DFT results

[r²SCAN] LaYAl2O6 (R32, No. 155): crystal density = 5.95 g/cc, cohesive energy = 6.82 eV atom⁻¹
[r2SCAN+rVV10] Zn(OH)2 (Cmc21): computed Eg^dir = 2.86 eV
[r²SCAN] B2 lithium auride: average volume per atom = 14.9 Å3/atom
[VASP (PBEsol)] Na-doped ZnTe (10^16.6 cm⁻³) grown at 700 °C with an anion share of 1: log₁₀(p/cm⁻³) = 18.79, acceptor transition level relative to the VBM = 0.0447 eV, decimal logarithm of the compensation charge density in cm⁻³ = 14.17
[a learned potential, on slabs that it relaxed and DFT didn't] Ca2IrGaC6 (P-6m2, No. 187): ⟨γ⟩_Wulff (MLIP-relaxed slabs, not DFT-relaxed) = 1.06 J/m², surface area share of the dominant form in the equilibrium morphology (slabs relaxed by ML potential, not DFT) = 57 %, flatness of the equilibrium crystal shape from slabs relaxed with a machine-learning potential rather than DFT = 3.91, Wulff shape elongation (MLIP-relaxed slabs, no DFT relaxation) = 1, equilibrium morphology sphericity (slabs optimised by ML potential, not by DFT) = 0.70
[our DFT code (r2SCAN)] Ge with 16% Si, doped with 10^20.11 cm⁻³ Ga, grown at 800 °C (remark: an upper limit): decimal logarithm of the compensation charge density in cm⁻³ = 12
[GGA-PBE] Pt2GaB (Amm2, No. 38): computed E_gap = 0.00 eV
[r²SCAN] Ti5Ge3 (P63/mcm, No. 193): heat of formation = -0.75 eV atom⁻¹; vs experimental value: formation enthalpy -0.7234 eV/atom (powder, 298 K, Knudsen effusion mass spectrometry)